Compound  Space group  Case  Theory  Remark  Result  measured
triclinic bismuth selenide Bi2Se3  #2  neutral missing Se atom (v_Se) (4-fold site), 30-atom cell  HSE  -  calculated largest spacing between adjacent energy levels near the Fermi level 1.018 eV; calculated gap between the highest occupied and lowest unoccupied levels 1.018 eV  undoped Bi2Se3 (rhombohedral tetradymite, R-3m): band gap 0.22 eV (10 K, luminescence)
natisite-type Na2TiGeO5  -  -  DFT-LDA  -  calculated largest spacing between adjacent energy levels near the Fermi level 3.346 eV; calculated gap between the highest occupied and lowest unoccupied levels 3.346 eV  -
monoclinic magnesium vanadium oxide MgV2O6  #12  neutral missing Mg atom (Va_Mg), 54-atom cell  HSE  -  calculated largest spacing between adjacent energy levels near the Fermi level 2.491 eV; calculated gap between the highest occupied and lowest unoccupied levels 0.435 eV; net spin magnetic moment per cell 2 Bohr magnetons; largest local spin magnetic moment μ_spin 0.616 Bohr magnetons  -
orthorhombic Fe-Al compound FeAl2  #70  neutral missing Fe atom (v_Fe), 48-atom cell  B1WC  -  calculated largest spacing between adjacent energy levels near the Fermi level 0.216 eV; calculated gap between the highest occupied and lowest unoccupied levels 0.216 eV  -
monoclinic NiWO4  -  Sc-on-W substitution (Sc_W), 1 in 4  B3LYP  not the ground state; doubtful  calculated largest spacing between adjacent energy levels near the Fermi level 1.515 eV; calculated gap between the highest occupied and lowest unoccupied levels 1.515 eV  undoped NiWO4 (wolframite, P2/c): band gap 2.97 eV
monoclinic Li2H2Zn2C2SeO7  #6  middle pair  GGA-PBEsol  -  calculated largest spacing between adjacent energy levels near the Fermi level 1.194 eV; calculated gap between the highest occupied and lowest unoccupied levels 1.194 eV  -
monoclinic Sr2PrSbO6  #14  Rb-on-Sr substitution (Rb_Sr), 25% Rb  GGA-PBEsol  -  calculated largest spacing between adjacent energy levels near the Fermi level 1.892 eV; calculated gap between the highest occupied and lowest unoccupied levels 0.000 eV  -
zinc-blende GaSb  F-43m  Cu substituting for Ga, 1 in 16  HSE  -  calculated largest spacing between adjacent energy levels near the Fermi level 0.643 eV; calculated gap between the highest occupied and lowest unoccupied levels 0.000 eV  undoped GaSb (zinc blende, F-43m): band gap 0.73 eV (300 K, direct)
tetragonal magnesium aluminum selenide MgAl2Se4  #82  neutral Al self-interstitial (Al_i), 35-atom cell  TASK  -  calculated largest spacing between adjacent energy levels near the Fermi level 1.333 eV; calculated gap between the highest occupied and lowest unoccupied levels 1.154 eV  -
Ga4AlP3As2  R3m  -  HSE  -  calculated largest spacing between adjacent energy levels near the Fermi level 2.019 eV; calculated gap between the highest occupied and lowest unoccupied levels 2.019 eV  -
Li2MnBr4  Cmmm  Zn substituting for Li, 1 in 8  r²SCAN  -  calculated largest spacing between adjacent energy levels near the Fermi level 1.821 eV  -
orthorhombic GeSi11  #21  Sb-on-Ge substitution (Sb_Ge), 1 in 4  HSE  -  calculated largest spacing between adjacent energy levels near the Fermi level 1.016 eV; calculated gap between the highest occupied and lowest unoccupied levels 0.000 eV  -
beta-NiC2O4  -  neutral missing C atom (v_C), 28-atom cell  HSE  not the ground state  calculated largest spacing between adjacent energy levels near the Fermi level 4.093 eV; calculated gap between the highest occupied and lowest unoccupied levels 4.093 eV; net spin magnetic moment per cell 8 Bohr magnetons; largest local spin magnetic moment μ_spin 1.762 Bohr magnetons  -
KB2SbO6  R-3  -  r²SCANh  -  calculated largest spacing between adjacent energy levels near the Fermi level 5.271 eV; calculated gap between the highest occupied and lowest unoccupied levels 5.271 eV  -
monoclinic Sc2C3N6  #12  neutral missing N atom (v_N) (site 2 of 3), 33-atom cell  GGA-PBEsol  -  calculated largest spacing between adjacent energy levels near the Fermi level 1.745 eV; calculated gap between the highest occupied and lowest unoccupied levels 0.000 eV  -
chalcopyrite MgGeAs2  -  -  GW (G0W0@r²SCAN)  -  calculated largest spacing between adjacent energy levels near the Fermi level 1.704 eV; calculated gap between the highest occupied and lowest unoccupied levels 1.704 eV  -
trigonal Ga6P3AsSb2  #156  Ge-on-Sb substitution (Ge_Sb) (site 2 of 2), 1 in 6  HSE  -  calculated largest spacing between adjacent energy levels near the Fermi level 0.298 eV; calculated gap between the highest occupied and lowest unoccupied levels 0.000 eV  -
ilmenite-type ZnSnO3  R-3  -  TASK  -  calculated largest spacing between adjacent energy levels near the Fermi level 3.220 eV; calculated gap between the highest occupied and lowest unoccupied levels 3.220 eV  optical gap 3.7 eV (at an unstated temperature, by optical absorption)
Mg5Zn3O8  P2/m  -  WC  -  calculated largest spacing between adjacent energy levels near the Fermi level 2.914 eV; calculated gap between the highest occupied and lowest unoccupied levels 2.914 eV  -
hexagonal Ga2S3  P61  -  PBEsol0  -  calculated largest spacing between adjacent energy levels near the Fermi level 3.504 eV; calculated gap between the highest occupied and lowest unoccupied levels 3.504 eV  Ga2S3 (monoclinic, Cc): band gap 3.05 eV (single crystal, 300 K, thermoreflectance)
cubic Hf3N4  -  Ca-on-Hf substitution (Ca_Hf), 1 in 12  GGA-PBEsol  -  calculated largest spacing between adjacent energy levels near the Fermi level 1.237 eV; calculated gap between the highest occupied and lowest unoccupied levels 0.000 eV  undoped Hf3N4 (cubic Th3P4 type, I-43d): band gap 1.8 eV (nearly direct; spectroscopy combined with theory, soft X-ray spectroscopy)
MgCd6SeTe6  R3m  -  TM  -  calculated largest spacing between adjacent energy levels near the Fermi level 0.974 eV; calculated gap between the highest occupied and lowest unoccupied levels 0.974 eV  -
lacroixite (NaAlPO4F)  -  Si-on-P substitution (Si_P), 1 in 4  HSE  -  calculated largest spacing between adjacent energy levels near the Fermi level 6.038 eV; calculated gap between the highest occupied and lowest unoccupied levels 1.546 eV; net spin magnetic moment per cell 1 Bohr magnetons; largest local spin magnetic moment μ_spin 0.380 Bohr magnetons  -
tetragonal Cs2OsO2F4  #139  N-on-O substitution (N_O), 1 in 8  DD-PBE0  doubtful  calculated largest spacing between adjacent energy levels near the Fermi level 4.707 eV; calculated gap between the highest occupied and lowest unoccupied levels 4.707 eV; net spin magnetic moment per cell 1 Bohr magnetons; largest local spin magnetic moment μ_spin 1.237 Bohr magnetons  -
hexagonal BaTiO3  #194  As-on-O substitution (As_O) (site 1 of 2), 1 in 18  N12-SX  doubtful  calculated largest spacing between adjacent energy levels near the Fermi level 1.022 eV; net spin magnetic moment per cell 0.333 Bohr magnetons; largest local spin magnetic moment μ_spin 0.113 Bohr magnetons  undoped BaTiO3 (perovskite, P4mm): band gap 3.3 eV (approximate)
trigonal BaSrS2O8  #164  -  DD-r²SCANH  -  calculated largest spacing between adjacent energy levels near the Fermi level 9.396 eV; calculated gap between the highest occupied and lowest unoccupied levels 9.396 eV  -
monoclinic Hf2TiSSe5  #8  P-on-Se substitution (P_Se) (site 5 of 5), 1 in 15  r²SCAN+D3(BJ)  -  calculated largest spacing between adjacent energy levels near the Fermi level 0.367 eV; calculated gap between the highest occupied and lowest unoccupied levels 0.000 eV  -
monoclinic MgZn3Si2O8  #5  -  HSE  -  calculated largest spacing between adjacent energy levels near the Fermi level 4.964 eV; calculated gap between the highest occupied and lowest unoccupied levels 4.964 eV  -
rhombohedral Rb3PoH  #166  neutral missing H atom (v_H), 35-atom cell  r²SCAN  -  calculated largest spacing between adjacent energy levels near the Fermi level 1.601 eV; calculated gap between the highest occupied and lowest unoccupied levels 0.604 eV  -
hexagonal magnesium molybdenum nitride MgMoN2  #194  -  HSE  -  calculated largest spacing between adjacent energy levels near the Fermi level 1.249 eV; calculated gap between the highest occupied and lowest unoccupied levels 1.249 eV  -
orthorhombic Li3ClI2  #44  Br-on-I substitution (Br_I), 1 in 10  HSE  -  calculated largest spacing between adjacent energy levels near the Fermi level 5.195 eV; calculated gap between the highest occupied and lowest unoccupied levels 5.195 eV  -
Al2B3N5  I-4m2  -  WC  -  calculated largest spacing between adjacent energy levels near the Fermi level 2.405 eV; calculated gap between the highest occupied and lowest unoccupied levels 2.405 eV  -